r2SCAN+rVV10 gives the (10-3) surface plane of Sb4Se3S3 (P2_1/m) a surface energy per unit area of 0.3 J m-2. r²SCAN predicts that NbNi5Cu2 intermetallic (I4/mmm) has a shear modulus G of 85 GPa and an elastic modulus (E) of 225 GPa. r2SCAN+rVV10 predicts that the (11-20) surface plane of Na4Al3Si3O13H (R3c) (remark: a learned potential puts a cut that couldn't be used 0.17 J/m² lower) has an electron affinity (semilocal DFT) of 2.58 eV and an ionisation potential from a semi-local functional of 7.29 eV. r²SCAN predicts that the dilute limit of B doping in niobium aluminum carbide (Nb4AlC3) (P6_3/mmc) has a ΔH_sol(B on C site) of -1.12 eV, an E_sol(B_C) at the solubility limit of 0.13 eV and a relaxation volume of B on the C site of 1.3 Å^3. r²SCAN gives barium gallium oxide (Ba4GaO) (P2_1/m) a shear modulus G of 8 GPa and an elastic modulus (E) of 20 GPa. r²SCAN gives MnAl3 intermetallic (I4/mmm) an average volume per atom of 14 A^3/atom. an estimate of Ce³⁺'s light (r2SCAN+U ΔSCF and a learned potential's force constants, scaled to measurement) predicts that Ba4NaB10O18ClF2 (P2_1/c) has an estimated Eem (Ce³⁺, 5d→4f) of 3.92 eV. the study of a defect in HSE06 (on r2SCAN+rVV10's structures) gives a fluorine-site vacancy (V_F) in PbFCl-type strontium fluorochloride a HSE06 donor charge transition level below the conduction band minimum of 1.93 eV, a HSE06 defect acceptor level above the VBM of 6.90 eV and a ΔE between deepest V_anion level and nearest band edge (HSE06) of 1.93 eV. r²SCAN gives TaGa intermetallic (Pnma) a net magnetic moment μ of 0.0 μB per atom. r²SCAN gives the (3-2-12) surface plane of Ba7SnB6O18 (R-3) a surface energy per unit area of 0.8 J m-2. r²SCAN gives B19 IrW (Pmma) a shear modulus G of 197 GPa and an elastic modulus (E) of 499 GPa. r²SCAN gives the (100) surface plane of Zr4ReO28P7 (P1) a surface energy per unit area of 0.8 J m-2. r²SCAN gives a hydrogen interstitial (H_i) in yttrium zirconium nitride (YZrN2) (R-3m) an Eb of one added H atom of -0.94 eV, a relaxation volume of one H interstitial of 3.3 Å^3 and a change in total magnetic moment of the cell on adding one H atom of 0.00 μ_B. r2SCANh gives Rb2BiI5O15 (Aem2) a net magnetic moment μ of 0.0 μB per atom. r2SCAN+rVV10 gives K4SCl2 (I41/amd) a calculated electronic band gap of 2.8 eV. r²SCAN gives the (110) surface of ZrHg (P4/mmm) an E_vac − EF of 3.9 eV. r²SCAN predicts that BaIr2Ga2 intermetallic (Fddd) has a shear modulus G of 35 GPa and an elastic modulus (E) of 94 GPa. r2SCAN+rVV10 gives the (010) surface of AgCdGaTe3 (Cc) a surface energy per unit area of 0.4 J m-2. r²SCAN predicts that a neutral iron-site vacancy (V_Fe) in FeCoPd6 intermetallic (P4/mmm) has a M_tot(with vacancy) − M_tot(pristine) of -3.32 μ_B. DFT-LDA gives Y31RhAg32 (Im-3m) an average volume per atom of 22 A^3/atom. r²SCAN predicts that the (100) surface plane of MnCr2O4 (manganese chromite) (Fd-3m) has a ΔE_ads of undissociated H2 at the r²SCAN level of -0.17 eV. r²SCAN predicts that manganese ruthenium silicide (MnRu16Si15) (Fm-3m) has an average volume per atom of 12 A^3/atom. r2SCAN+rVV10 gives the (111) surface plane of Ti2C (dititanium carbide) (Fd-3m) a surface energy per unit area of 2.6 J m-2. r²SCAN gives lanthanum palladium oxide (La2PdO4) (Cmce) a calculated Eg (direct) of 0.40 eV. HSE predicts that SiAs (silicon arsenide) (P6_3/mmc) has a calculated Eg (direct) of 2.42 eV and a calculated fundamental gap including spin–orbit effects of 1.26 eV. In experiments on SiAs (C2/m), the band gap is 1.45 eV (powder, diffuse reflectance). r2SCAN+rVV10 predicts that tetragonal InTe (I4/mcm) has a formation energy from the elements of -0.4 eV atom⁻¹. Experiment gives it a formation enthalpy of -17.2 kcal/mol (298 K). the study of adsorption in HSE06 (starting from r2SCAN's structures) predicts that the (001) surface of Ca3Al2O6 (I4/mmm) has an energy of fluorine adsorption with the Heyd–Scuseria–Ernzerhof (HSE06) functional of 1.61 eV. r²SCAN predicts that Co3Ca5Si4O16 (P-1) has a shear modulus G of 51 GPa and an elastic modulus (E) of 132 GPa. r²SCAN predicts that a dilute Mn solute in CoNi3Si8 (Pm-3m) has a Mn solution enthalpy of -0.94 eV, a heat of solution of manganese at its solubility limit of -0.15 eV and a change in supercell volume due to one Mn atom of 1.5 Å^3. r2SCAN+U, scaled to measurement predicts that cadmium beryllium selenide (CdBeSe2) (Pna2_1) has a r²SCAN+U emission energy Eem of Mn²⁺ of 2.24 eV. r²SCAN gives ZnSb2O4 (P42/mbc) a high-frequency dielectric constant of 4.50, a minimum optical phonon frequency at q = 0 of 52 cm⁻¹ and a frequency of the highest optical mode at the Γ point (LO–TO splitting included) of 740 cm⁻¹. the study of a defect (r2SCAN, against HSE06's band edges) predicts that titanium replacing bismuth (Ti_Bi) in orthorhombic bismuth metasilicate (Cmc2_1) has a defect formation energy (DFE) with EF at the center of the band gap, under defect-favoring growth conditions of 1.67 eV.